Q: What does r2SCAN+SOC give for La2RuIr3 in P63/mmc?
A: The density of states within about 0.4 eV of the Fermi level is 0.776 states/eV per atom.

Q: What does HSE06 give for monoclinic H$_{2}$V$_{2}$O$_{5}$ in C2/m, No. 12 (remark: doubtful)?
A: The calculated band gap is 2.08 eV.
As measured, H2V2O5 (C2/m) has an optical gap of 1.2 eV (nanostructure, absorption onset from reflectance).

Task: estimate the HSE06 result for the (001) surface of Ni8Al in I4/mmm (5.2 Å film).
Answer: calculated band gap 0.00 eV

Q: What does HSE12s give for a (001)-oriented surface of tetragonal TlKCl$_{4}$ in I4$_{1}$/a, No. 88 (slab thickness = 7.5 Å)?
A: The ionization potential is 8.83 eV.

Q: What does GGA-PBEsol give for a (001)-oriented surface of monoclinic BiLuO$_{4}$ in P2/c, No. 13 (slab thickness = 10.8 Å)?
A: The electron affinity is 6.51 eV.

Task: estimate the GGA-PBEsol result for N$_\text{O}$ (5-fold site) in güggenite (Cu$_{2}$MgO$_{3}$) (N doping level: 16.7%).
Answer: lattice constant a 3.966 Å, lattice constant b 9.312 Å, lattice constant c 3.213 Å, mean distance from the doped site to its 5 nearest neighbours 2.057 Å and change in volume per atom -0.734 %

Q: What does HSE06 give for the (10-10) surface of ZrNi3Ge2 in P63/mmc (10.3 Å film) (remark: doubtful: it includes the strain energy of another functional's geometry)?
A: The surface energy is 2.03 J/m².

Q: What does r²SCAN give for tetragonal NiCo$_{3}$Hf$_{2}$Si$_{4}$ in P$\bar{4}$m2, No. 115?
A: The density of states within about 0.4 eV of the Fermi level is 0.432 states/eV per atom, the spin polarisation near the Fermi level is 1.12 % and the largest spin moment on one atom is 0.908 μB.